Computed values

At the DFT (PBEsol) level, WMo (space group R-3m) (at 3 GPa) shows a dilatation ΔV/V of -1.076 %.
According to r2SCAN meta-GGA, Fe2OSe (space group R-3m) has a N(E) within ~0.2 eV of EF of 0.602 states/eV per atom, an average Fermi velocity of 2.376 10⁵ m/s, a spin polarisation near the Fermi level of -52.94 % and a largest on-site spin moment of 3.415 μB.
According to PBE+SOC, cubic TiBaO₃ has a relative energy vs. the Amm2 polymorph of 10.53 meV atom⁻¹.
At the DFT-LDA level, CuCo (space group R3̄m) shows a magnetic moment of 0.77 Bohr magnetons per atom.
At the DFT (PBE) level, Ga₂InYO₆ (space group R3) shows a mass density of 6.090 g/cc, a mean nearest-neighbour distance of 2.025 angstrom, a lattice constant a of 5.349 angstrom, a lattice constant c of 14.50 angstrom and an average distance from the Y site to its 6 nearest neighbors of 2.289 angstrom.
At the DFT (PBEsol) level, AlInO₃ (space group R3) ((0001)-plane biaxial strain: -1.5%) shows a calculated minimum vertical band gap of 2.800 eV.
According to DFT (PBE), FeLuB₃P (space group Pbam) has an E_form of -0.33 eV atom⁻¹.
According to DFT (PBEsol), Mn2HfTiO6 (space group R3) (-0.5% biaxial strain in the (0001) plane) has a magnetic moment of 0.00 Bohr magnetons per atom.
At the SevenNet-l3i5 (machine-learned potential) level, CoMoWB₂ (space group Cmmm) (remark: without LO-TO splitting) shows a maximum zone-center phonon frequency (no LO-TO splitting) of 709 cm^-1.
According to DFT (PBEsol), C15 NaPt2 (space group Fd-3m) has an E_form of -0.29 eV atom⁻¹.
According to DFT (PBEsol), a two-dimensional crystal of HfNI (in-plane strain: +1%, biaxial) has an ionization potential of 5.15 eV.
At the PET-OMAD-S (machine-learned potential) level, fluorite-type CoSi₂ shows a volume of 12.5 A^3/atom. As measured, it has a volume of 12.87 Å³/atom (diffraction).
According to HSE06 hybrid DFT, SnTiCa₂O₆ (space group R3m) has a calculated minimum vertical band gap of 4.733 eV.
According to r2SCAN meta-GGA, W₃NbTa₂ (space group Cmmm) has a volume of 16.8 A^3/atom.
According to PET-MAD-S 1.6 (machine-learned potential), Bi₃AgNa₂S₆ (space group C2/m) ((001)-plane biaxial strain: -0.5%) has a volume of 23.3 A^3/atom.
At the PW91 level, NbAlSr₂O₆ (space group P4/mmm) ((100)-plane biaxial strain: -1%) (remark: doubtful) shows an effective mass of electrons of 0.41 m0.
At the DFT (PBEsol) level, KCsBrI (space group P4mm) ((100)-plane biaxial strain: +2%) shows a strain energy Es of 1.428 meV atom⁻¹ and a mean in-plane stress σ∥ (positive = tensile) of 0.259 GPa.
According to r2SCAN meta-GGA, FeLaO₃ (space group Pm3̄m) has a N(E) within ~0.2 eV of EF of 0.307 states/eV per atom, a spin polarisation near the Fermi level of -38.02 % and a largest on-site spin moment of 3.601 μB. As measured, FeLaO3 (orthorhombic perovskite, Pnma) has an ordered moment of 4.6 μB (for Fe).
According to DFT (PBE), CuZnO2 (space group P3m1) has a mass density of 5.521 g/cc, a mean nearest-neighbour distance of 1.970 angstrom, a lattice constant a of 3.236 angstrom, a lattice constant c of 5.336 angstrom and an average distance from the Cu site to its 4 nearest neighbors of 1.987 angstrom.
According to PET-MAD-S 1.6 (machine-learned potential), Bi₂Ba (space group P6/mmm) has a min. optical phonon freq. at Γ (imag. as negative) of 13.92 cm^-1.
According to PET-OMAD-S (machine-learned potential), Ge₂SbGaTe₅ (space group P3m1) (remark: doubtful: it includes the strain energy of another functional's geometry) has an E_form of -0.13 eV atom⁻¹.
According to MACE-MPA-0+D3(BJ) (machine-learned potential), LiOH (space group P4/nmm) (-1.5% axial strain in the [100] direction) has a volume of 8.9 A^3/atom. Measurements on unstrained LiOH (P4/nmm) find a volume of 9.08 Å³/atom (diffraction).
According to rVV10, Mo₃WTe₈ (space group P6̄m2) (+2% axial strain in the [11̄00] direction) has an average transverse strain of -0.449 %.
At the r2SCAN meta-GGA level, Hf2Au (space group I4/mmm) shows a N(E) within ~0.2 eV of EF of 0.305 states/eV per atom and an average Fermi velocity of 5.536 10⁵ m/s.
According to DFT-LDA, PtVS₄ (space group P2/m) has a magnetic moment of 0.18 Bohr magnetons per atom.
According to MACE-MPA-0 (machine-learned potential), Ir₂MgO₄ (space group Fd3̄m) has a volume of 11.7 A^3/atom.
According to rev-vdW-DF2, SnMgO₃ (space group R3m) ((0001)-plane biaxial strain: +2%) has a strain energy Es of 11.54 meV atom⁻¹ and a mean in-plane stress σ∥ (positive = tensile) of 6.471 GPa.
According to DFT (PBE), Zr₄C₃ (space group R3̄m) (remark: doubtful: it includes the strain energy of another functional's geometry) has an E_form of -0.86 eV atom⁻¹.
At the DFT (PBE) level, VZrSi₂ (space group Pmc2₁) shows a volume of 15.7 A^3/atom.
According to WC, GaB₃N₂As₂ (space group Amm2) (using the GaB₃N₂P₂ cell parameters) has a calculated energy band gap of 0.00 eV.
At the PET-OMAD-S+D3(BJ) (machine-learned potential) level, ε-InSe ((0001)-plane biaxial strain: +1%) shows a strain energy Es of 1.498 meV atom⁻¹ and a mean in-plane stress σ∥ (positive = tensile) of 0.830 GPa.
According to DFT (PBE), Co3O4 (space group Fd-3m) (remark: doubtful) has a volume of 9.3 A^3/atom. In experiments on it, the volume is 9.37 Å³/atom (diffraction).